compound	space group	case	measured	functional	result
ZrNi2Si2	I4/mmm	Re on the Ni site, 1 of 10 replaced	-	DFT (PBEsol)	density of states within about 0.4 eV of the Fermi energy 0.549 states/eV per atom
Y8CSe3S4	R-3m	-	-	DFT (PBEsol)	density of states within about 0.4 eV of the Fermi energy 0.346 states/eV per atom
LaYOs4	F-43m	-	-	r2SCAN meta-GGA	density of states within about 0.4 eV of the Fermi energy 1.040 states/eV per atom
Mg2Pt9Sb	P4/mmm	neutral vacancy on the Pt sublattice (site 2 of 4), simulation box of 24 atoms	-	optB86b-vdW	density of states within about 0.4 eV of the Fermi energy 0.615 states/eV per atom
ZrTa4	I4/m	-	-	r2SCAN meta-GGA	density of states within about 0.4 eV of the Fermi energy 1.289 states/eV per atom
FePtPd6Ni8	Cmmm	-	-	r2SCAN meta-GGA	density of states within about 0.4 eV of the Fermi energy 0.903 states/eV per atom; electron spin polarization in an energy window around E_F -66.08 %; highest spin moment of any atom 3.361 Bohr magnetons; ΔH_mix relative to PtPd3Ni4 (I4/mmm) and FePd3Ni4 (I4/mmm) -2.021 meV/atom
HfAuCu4	F-43m	-	-	r²SCAN-L	density of states within about 0.4 eV of the Fermi energy 0.426 states/eV per atom
Ti5Ni6Al	Immm	-	-	OFR2	density of states within about 0.4 eV of the Fermi energy 1.069 states/eV per atom
HfTaSe2Te2	P2/m	-	-	r2SCAN meta-GGA	density of states within about 0.4 eV of the Fermi energy 0.401 states/eV per atom
L12 Fe3Pt	Pm-3m	Ru on the Pt site, 1 of 8 replaced	-	BEEF-vdW	density of states within about 0.4 eV of the Fermi energy 1.184 states/eV per atom; electron spin polarization in an energy window around E_F -49.72 %; highest spin moment of any atom 2.765 Bohr magnetons
ZrCu9Zn2	C2/m	-	-	HISS	density of states within about 0.4 eV of the Fermi energy 0.366 states/eV per atom
fct FePt	-	-	ordered moment 2.8 μB (for Fe, by neutron diffraction, on a bulk sample)	TM	density of states within about 0.4 eV of the Fermi energy 0.697 states/eV per atom; electron spin polarization in an energy window around E_F -44.31 %; highest spin moment of any atom 3.011 Bohr magnetons